r2SCAN run on FeB-type YCu finished: shear elastic modulus = 24.8 GPa, E = 66.8 GPa, transverse contraction ratio = 0.35, mass density = 5.89 g/cm3, bulk modulus B = 71.9 GPa, Ranganathan–Ostoja-Starzewski anisotropy index = 0.34; vs experimental value: YCu (Pm-3m): Poisson's ratio 0.3 (from measured elastic constants), bulk modulus 70.1 GPa (single crystal, from measured single-crystal elastic constants)
r2SCAN run on MnPd₈Cu₂ (space group C2/m) finished: average volume per atom = 14.3 Å³ per atom
HSE06 run on RbLi2F3 (space group I4/mmm) finished: calculated band gap = 9.48 eV
r2SCAN run on Tl₂CaPbO₆ (space group R3) finished: electron effective mass m_n* (density of states) = 0.20 mₑ, N_c at 300 K = 2.2e+18 per cm³, gap to the next-higher conduction band = 3.53 eV, hole effective mass m_h* = 6.7 mₑ, hole density-of-states effective mass = 13 mₑ, valence band effective density of states N_v at 300 K = 1.1e+21 per cm³
r2SCAN run on Mg₂PdCu (space group P4/mmm) finished: palladium 4d occupation number per atom = 9.7, DOS-weighted average of E − E_F over occupied Pd 4d states = -3.27 eV, copper 3d occupation number per atom = 9.9, DOS-weighted average of E − E_F over occupied Cu 3d states = -3.09 eV
r2SCAN run on InGeTaS₅ (space group P-1) finished: hole effective mass m_h* at 10° from [010] = 0.86 mₑ, valence-band hole effective mass at an angle of 19° to a = 1.2 mₑ, hole effective mass at 18° from the normal to the ab plane = 2.6 mₑ
r2SCAN run on MnPt₃ (space group I4/mmm) finished: imaginary part of the interband dielectric function at 3 eV = 14, imaginary part of the interband dielectric function at 5 eV = 5.1
r2SCAN run on YFe₂C₂ (space group Fddd) finished: average volume per atom = 11.1 Å³ per atom
r2SCAN run on Au₅Zn₄ (space group P6₃/mcm) finished: ΔH_f = -0.19 eV/atom
r2SCAN run on MgRuSi₂ (space group Cmcm) finished: EFG V_zz (Mg) = -2.76 ×10²¹ V/m², asymmetry parameter of the electric field gradient at Mg = 0.42, modulus of the magnesium nuclear quadrupole coupling e²Qq/h = 13.3 MHz, highest nuclear quadrupole resonance frequency of magnesium = 3.86 MHz, EFG V_zz (Ru) = 9.63 ×10²¹ V/m², asymmetry parameter of the electric field gradient at Ru = 0.09
r2SCAN run on La15Rh5Cd2 (space group R3m) finished: La 5d PDOS at E_F (states/eV/La atom) = 1.03, La 4f PDOS at E_F (states/eV/La atom) = 0.091, Rh 4d PDOS at E_F (states/eV/Rh atom) = 0.23, Cd 4d PDOS at E_F (states/eV/Cd atom) = 0.011
r²SCAN+rVV10 run on La₃IrBiO (space group P2₁/m) finished: real relative permittivity (n² − k²) at 633 nm = 13, ε_2 at 633 nm = 12
r2SCAN run on SrRh₂InSi (space group P4/nmm) finished: L* value = 79, CIELAB red-green coordinate a* = 4, yellowness (b*) = 4, chroma C* = 6
r²SCAN shifted to the HSE06 gap run on Ca4TcN5 (space group I4) finished: calculated optical absorption onset relative to E_g = 0.12 eV, direct absorption onset at α = 10 μm⁻¹ = 2.15 eV, direct absorption coefficient at 589 nm = 5.4 per μm, photovoltaic efficiency limit of a 0.5 μm film from direct optical transitions = 19.7 %
r2SCAN run on Zr5Pd9P7 (space group Amm2) finished: imaginary part of the interband dielectric function at 0.5 eV = 32, imaginary part of the interband dielectric function at 0.75 eV = 33, imaginary part of the interband dielectric function at 1 eV = 30, imaginary part of the interband dielectric function at 1.25 eV = 28, imaginary part of the interband dielectric function at 1.5 eV = 25, imaginary part of the interband dielectric function at 2 eV = 18
r²SCAN+U run on LaMnO₄ (space group I4₁/amd) finished: shortest Mn–O bond length = 1.69 angstrom, shortest La–O bond length = 2.47 angstrom
r2SCAN run on Sr₂ZnReO₆ (space group I4/m) finished: average Bader volume per Sr atom = 15.8 Å3, average Bader volume per Zn atom = 8.2 Å3, average Bader volume per Re atom = 9.1 Å3, average Bader volume per O atom = 12.5 Å3
r2SCAN run on V₂CrPd₈ (space group C2/m) finished: modulus of the chromium nuclear quadrupole coupling e²Qq/h = 3.07 MHz, highest nuclear quadrupole resonance frequency of chromium = 1.77 MHz
r²SCAN+rVV10 run on Ge3SiTe4 (space group Pmn21) finished: electron effective mass m_n* (density of states) = 0.42 mₑ, N_c at 300 K = 6.8e+18 per cm³, gap to the next-higher conduction band = 0.00 eV, hole effective mass m_h* = 0.068 mₑ, hole density-of-states effective mass = 0.41 mₑ, valence band effective density of states N_v at 300 K = 6.5e+18 per cm³
r²SCAN+rVV10 run on Zr3NbS8 (space group R-3m) (remark: metallic, and in good metals electrons carry most of the heat) finished: K/μ = 1.70, longitudinal speed of sound = 4.09 km s⁻¹, transverse elastic wave velocity v_t = 2.35 km s⁻¹, Debye-averaged speed of sound = 2.61 km s⁻¹, Debye temperature = 275 K, theoretical minimum κ_L = 0.61 W m⁻¹ K⁻¹
r²SCAN+rVV10 shifted to the HSE06 gap run on Ba3SrS4 (space group Cmmm) finished: static index of refraction (electronic only) = 2.10, electronic dielectric constant = 4.40, real refractive index (589 nm) = 2.19, static electronic birefringence = 0.001, birefringence Δn at 589 nm = 0.002, V_d = 15
r2SCAN run on RhInGa₂ (space group Cmcm) finished: EFG V_zz (Rh) = -5.20 ×10²¹ V/m², asymmetry parameter of the electric field gradient at Rh = 0.97, EFG V_zz (In) = -21.0 ×10²¹ V/m², asymmetry parameter of the electric field gradient at In = 0.65, modulus of the indium nuclear quadrupole coupling e²Qq/h = 391 MHz, highest nuclear quadrupole resonance frequency of indium = 63.0 MHz
r2SCAN run on Ba₂CdUO₆ (space group C2/m) finished: hole effective mass along [010] = 0.79 mₑ, c-axis hole effective mass = 1.1 mₑ, effective mass of holes normal to the (100) plane = 17 mₑ
r²SCAN+rVV10 run on C₆H₁₇Ag₂N₃O₅S₂ (space group P2₁) finished: nitrogen 2p occupation number per atom = 4.1, N 2p-band center vs. VBM (occupied states) = -7.74 eV, hydrogen 1s occupation number per atom = 0.5, H 1s-band center vs. VBM (occupied states) = -7.65 eV, sulfur 3p occupation number per atom = 4.5, S 3p-band center vs. VBM (occupied states) = -2.91 eV